Calculated properties

QSGW gives Ge2TeSe [No. 166] a theoretical band-gap energy of 0.5 eV. DFT (r2SCAN) predicts that KSrNb2O6 [No. 123] has a cell volume per atom of 13 Å³ per atom. r2SCAN+rVV10 predicts that the (011) K2PdTe2 surface [No. 71] has a CBM depth below vacuum (semi-local functional) of 2.95 eV and a VBM depth below vacuum (semi-local functional) of 3.58 eV. DFT (r2SCAN) predicts that orthorhombic LaTaO4 has a ρ of 7.76 g cm⁻³, a decomposition energy ΔEd (compound minus competing phases) of -49 meV per atom and an E_coh of 7.39 eV/atom. hybrid DFT (HSE06) predicts that schafarzikite-type NiSb2O4 has a cell volume per atom of 15 Å³ per atom. Experimentally, NiSb2O4 (P42/mbc) has a volume of 14.79 Å³/atom (diffraction). the study of doping limits (r2SCAN, against HSE06's band edges) gives Cu2BeSnSe4 [I-4] an n-type doping limit below the conduction band minimum of 0.428 eV and a p-type Fermi level limit above Ev of 0.05 eV. r2SCAN+rVV10 predicts that the (010) BaTiO3 surface [No. 38] has a surface energy σ of 1.4 J/m^2. DFT (r2SCAN) predicts that the (001) Zr2ZnSb3 surface [No. 115] has a surface energy σ of 0.7 J/m^2.